crystal; space group; system; functional; theoretical band-gap energy [eV]; experiment
monoclinic TiWO₄; Pc; -; GGA-PBEsol; 0.0; -
orthorhombic Ta₂WMo₂ (010) surface; Fmmm; 9.1 Å thick; GGA-PBEsol; 0.0; -
inverse Heusler Mn₂CoAl (110) surface; F-43m; 4.0 Å thick; SCAN; 0.0; -
thortveitite-type cadmium diarsenate; -; -; HSE06@PBE; 3.1; -
trigonal PbSbAsO₆; P312; -; vdW-DF; 2.0; -
orthorhombic ordered InSe₀.₅S₀.₅ (100) surface; Pmn2₁; 6.0 Å thick; HSE06@PBE; 1.3; -
monoclinic ordered Ta₀.₅Nb₀.₅OS; Cm; atomically thin sheet, number of layers: 2; GGA-PBE; 0.0; -
FeSi-type OsSi; P213; (001) surface, 7.1 Å film; r²SCAN; 0.0; bulk OsSi (P213): band gap = 0.34 eV (direct)
monoclinic hafnium(IV) chloride (HfCl₄); P2/c; -; PBE0; 6.0; -
Mg3RuC4; Immm; -; r2SCAN+D3(BJ); 0.0; -
trigonal ordered PtSSe₀.₅Te₀.₅; P3m1; atomically thin sheet, number of layers: 3; PBE+D3(BJ); 0.0; -
IrAl; -; (110)-oriented film, roughly 11 angstroms thick; LDA; 0.0; -
rhombohedral BiSbTe₃; R3m; atomically thin sheet, number of layers: 2; HSEsol; 0.8; -
Cs2SnBr2I4; Imm2; (110) surface, 13.7 Å film; HSE06@PBE; 1.5; Cs2SnBr2I4 (alloy, Fm-3m): band gap = 1.4 eV (film, from diffuse reflectance spectra)
D019 WIr₃ (0001) surface; P6₃/mmc; 6.6 Å thick; GGA-PBEsol; 0.0; -
GeSe2; P-3m1; -; PBE+D3(BJ); 0.0; GeSe2 (amorphous): optical gap = 2.18 eV (298 K, Tauc gap)